How well do first-principles methods describe ThCr2Si2-type NdCo2P2?

Lattice constant a: experiment: 3.891 Å (295 K, powder X-ray diffraction); 3.893 Å (2 K, neutron powder diffraction) | calculated: GGA-PBEsol 3.785 Å
Lattice constant c: experiment: 9.687 Å (295 K, powder X-ray diffraction); 9.628 Å (2 K, neutron powder diffraction) | calculated: GGA-PBEsol 9.742 Å